Computed values

GW (G₀W₀@PBEsol) gives In2AlP3 (indium aluminum phosphide) (P3m1, #156) a calculated E_gap of 1.90 eV.
GGA-PBE predicts that PbGe3 (lead germanide) (C2/m, #12) has a bulk elastic modulus of 45 GPa.
r2SCAN+D3(BJ) gives W3MoS4Te4 (Pm) (+3% uniaxial strain along [010]) a longest Te bond length in the first coordination shell of 2.769 Å and a strain averaged over the two transverse directions of -1.029 %.
PBE+D4 gives Cu2Al2S3Se (C2) a harmonic mean of the directional hole effective masses of 0.564 m_e.
GGA-PBE predicts that HfWN2 (hafnium tungsten nitride) (P-6m2, #187) has a ΔH_f of -0.87 eV atom⁻¹.
GGA-PBEsol gives ScGaN2 (P-4m2) (+4.5% uniaxial strain along [100], other dimensions held) an electron effective mass of 0.28 m_e.
r²SCAN gives Ba2TiTaO6 (barium titanium tantalum oxide) (P4/mmm, #123) (uniaxially strained by +2.4% along [001], zero transverse strain) a density of electronic states g(E) within roughly 0.2 eV on either side of the Fermi level of 0.254 states/eV per atom, a total energy per atom referenced to zero strain of 6.204 meV/atom and a uniaxial tensile stress (negative in compression) of 6.340 GPa.
GFN1-xTB (tight binding) predicts that In3Ga3Al2As8 (indium gallium aluminum arsenide) (P3m1, #156) (-1.2% isotropic strain within the (0001) plane) has a total energy per atom referenced to zero strain of 2.474 meV/atom and a ⟨σ_∥⟩ (tension positive) of -1.393 GPa.
r2SCAN+D3(BJ) predicts that Al2 As1 P1 (P3m1, #156) (uniaxially strained by +3% along [0001], zero transverse strain) has an electron effective mass of 0.33 m_e.
DFT-LDA gives PtCu2 (C2/m) (+1% biaxial strain in the (001) plane) a density of electronic states g(E) within roughly 0.2 eV on either side of the Fermi level of 0.410 states/eV per atom, a total energy per atom referenced to zero strain of 2.438 meV/atom and a ⟨σ_∥⟩ (tension positive) of 3.066 GPa.
r²SCAN predicts that Ti (I4/mmm, #139) has a density of electronic states g(E) within roughly 0.2 eV on either side of the Fermi level of 1.949 states/eV per atom and a mean magnitude of the group velocity on the Fermi surface of 3.151 10⁵ m/s.
HSE gives MgSc2S4 (Fd-3m) (started as Fd-3m) a calculated E_gap of 2.62 eV. Measurements on it find a band gap of 3.0 eV (powder, 300 K, optical).